DFT results

TiO3 [R-3m] by r2SCAN -> crystal density 2.821 g/cm^3, a-axis lattice constant 5.650 Å, c-axis length 6.123 Å
CeHCl2 [P63/mmc] by rVV10 -> crystal density 4.019 g/cm^3, mean distance to the closest neighbouring atom 2.609 Å, a-axis lattice constant 3.985 Å, c-axis length 12.74 Å, average distance from the Ce site to its 3 nearest neighbors 2.301 Å
orthorhombic Al4ZrSiO10 [Amm2, no. 38] by r2SCAN -> crystal density 3.953 g/cm^3, mean distance to the closest neighbouring atom 1.824 Å, a-axis lattice constant 9.796 Å, lattice parameter b 3.548 Å, c-axis length 9.362 Å, Si–neighbour distance averaged over the 6 closest atoms 1.821 Å
hexagonal RbZnSb [P63/mmc, no. 194] by HSE06 -> crystal density 4.411 g/cm^3, mean distance to the closest neighbouring atom 3.051 Å, a-axis lattice constant 4.572 Å, c-axis length 11.34 Å, average distance from the Rb site to its 12 nearest neighbors 3.873 Å [experimental value: a = 4.547 Å (single crystal, 100 K, single-crystal X-ray diffraction)]
hexagonal Ni6Ge2Si [P-6, no. 174] by PBEsol -> crystal density 8.606 g/cm^3, mean distance to the closest neighbouring atom 2.341 Å, a-axis lattice constant 6.475 Å, c-axis length 2.793 Å, average first-shell bond length around the Ni site 2.481 Å
orthorhombic Li5AgH4At2 [C222, no. 21] by r2SCAN -> crystal density 4.860 g/cm^3, mean distance to the closest neighbouring atom 2.255 Å, a-axis lattice constant 5.727 Å, lattice parameter b 11.78 Å, c-axis length 5.737 Å, average distance from the Ag site to its 4 nearest neighbors 2.047 Å
rhombohedral TaNSe [R-3m, no. 166] by r²SCAN+D3(BJ) -> crystal density 9.175 g/cm^3, mean distance to the closest neighbouring atom 2.278 Å, a-axis lattice constant 3.472 Å, c-axis length 28.50 Å, average distance from the Se site to its 3 nearest neighbors 2.667 Å
tetragonal Zn2IBr3 [P-4m2, no. 115] by r2SCAN -> crystal density 5.087 g/cm^3, mean distance to the closest neighbouring atom 2.968 Å, a-axis lattice constant 4.858 Å, c-axis length 6.881 Å, average distance from the Zn site to its 8 nearest neighbors 2.977 Å
cubic tungsten triselenide [Im-3, no. 204], -2% biaxial strain parallel to (001) by r2SCAN -> crystal density 8.057 g/cm^3, mean distance to the closest neighbouring atom 2.464 Å, minimum first-shell coordination distance d_min of W 2.457 Å, distance from W to its farthest first-shell neighbor 2.484 Å, out-of-plane strain normal to (001) 0.850 %
tetragonal LuBi3O4Br4 [I4mm, no. 107] by r²SCAN+D3(BJ) -> crystal density 7.963 g/cm^3, mean distance to the closest neighbouring atom 2.552 Å, a-axis lattice constant 5.482 Å, c-axis length 16.45 Å, Lu–neighbour distance averaged over the 4 closest atoms 2.218 Å, Bi–neighbour distance averaged over the 4 closest atoms 2.308 Å
tetragonal Ba3SrCu2O4Se2 [I4mm, no. 107] by r2SCAN -> crystal density 6.005 g/cm^3, mean distance to the closest neighbouring atom 2.450 Å, a-axis lattice constant 5.646 Å, c-axis length 14.72 Å, Ba–neighbour distance averaged over the 4 closest atoms 2.735 Å, Sr–neighbour distance averaged over the 4 closest atoms 2.578 Å
hexagonal CaCuP [P63/mmc, no. 194] by r2SCAN -> crystal density 4.066 g/cm^3, mean distance to the closest neighbouring atom 2.558 Å, a-axis lattice constant 4.011 Å, c-axis length 7.892 Å, average distance from the Ca site to its 12 nearest neighbors 3.042 Å [experimental value: a = 4.055 Å (X-ray diffraction)]
CaLaPt2Zn2 [P-3m1] by PBEsol -> crystal density 9.360 g/cm^3, mean distance to the closest neighbouring atom 2.727 Å, a-axis lattice constant 4.394 Å, c-axis length 7.428 Å, average distance from the Ca site to its 12 nearest neighbors 3.101 Å
SrCoO2 [P3121] by r2SCAN -> crystal density 4.906 g/cm^3, mean distance to the closest neighbouring atom 2.052 Å, a-axis lattice constant 5.660 Å, c-axis length 6.535 Å, Co–neighbour distance averaged over the 4 closest atoms 1.954 Å
monoclinic In2GaAlSb3P [Cm, no. 8] by r2SCAN -> crystal density 5.061 g/cm^3, mean distance to the closest neighbouring atom 2.570 Å, a-axis lattice constant 14.52 Å, lattice parameter b 4.380 Å, c-axis length 7.564 Å, β (conventional cell) 99.81 °
ZrAuAl [F-43m], -1% biaxial strain in the (001) plane by r2SCAN -> crystal density 8.497 g/cm^3, mean distance to the closest neighbouring atom 2.715 Å, minimum first-shell coordination distance d_min of Au 2.715 Å, distance from Au to its farthest first-shell neighbor 2.715 Å, out-of-plane strain normal to (001) 1.009 %
hexagonal MgZnY [P-62m, no. 189] by r2SCAN -> crystal density 4.144 g/cm^3, mean distance to the closest neighbouring atom 2.993 Å, a-axis lattice constant 8.130 Å, c-axis length 3.751 Å, average distance from the Y site to its 12 nearest neighbors 3.292 Å
A15 V3Pt [Pm-3n, no. 223], +1.6% biaxial strain parallel to (001) by r2SCAN -> crystal density 10.33 g/cm^3, mean distance to the closest neighbouring atom 2.463 Å, minimum first-shell coordination distance d_min of V 2.368 Å, distance from V to its farthest first-shell neighbor 2.968 Å, out-of-plane strain normal to (001) -0.983 %
rhombohedral HgCd3S2Se2 [R3m, no. 160] by HSE06 -> crystal density 5.773 g/cm^3, mean distance to the closest neighbouring atom 2.591 Å, a-axis lattice constant 4.258 Å, c-axis length 41.76 Å, average first-shell bond length around the Hg site 2.559 Å
monoclinic HgI3 [C2, no. 5] by PBEsol -> crystal density 5.723 g/cm^3, mean distance to the closest neighbouring atom 2.822 Å, a-axis lattice constant 12.80 Å, lattice parameter b 6.683 Å, β (conventional cell) 120.9 °, average distance from the I site to its 2 nearest neighbors 2.845 Å
tetragonal YTiCu [P4/nmm, no. 129] by r2SCAN -> crystal density 5.488 g/cm^3, mean distance to the closest neighbouring atom 2.611 Å, a-axis lattice constant 4.333 Å, c-axis length 6.456 Å, average distance from the Ti site to its 4 nearest neighbors 2.543 Å
Ta5VSn6 [C2/m] by r2SCAN -> crystal density 10.24 g/cm^3, mean distance to the closest neighbouring atom 2.844 Å, a-axis lattice constant 11.43 Å, lattice parameter b 9.549 Å, c-axis length 5.723 Å, β (conventional cell) 120.0 °
Ga3AlSbP2N [Pmm2] by r2SCAN -> crystal density 4.729 g/cm^3, mean distance to the closest neighbouring atom 2.204 Å, a-axis lattice constant 3.731 Å, lattice parameter b 7.736 Å, c-axis length 5.279 Å, Sb–neighbour distance averaged over the 4 closest atoms 2.589 Å
orthorhombic Ba2CdO3 [Immm, no. 71] by r2SCAN -> crystal density 6.392 g/cm^3, mean distance to the closest neighbouring atom 2.345 Å, a-axis lattice constant 3.714 Å, lattice parameter b 4.389 Å, c-axis length 13.87 Å, average first-shell bond length around the Ba site 2.617 Å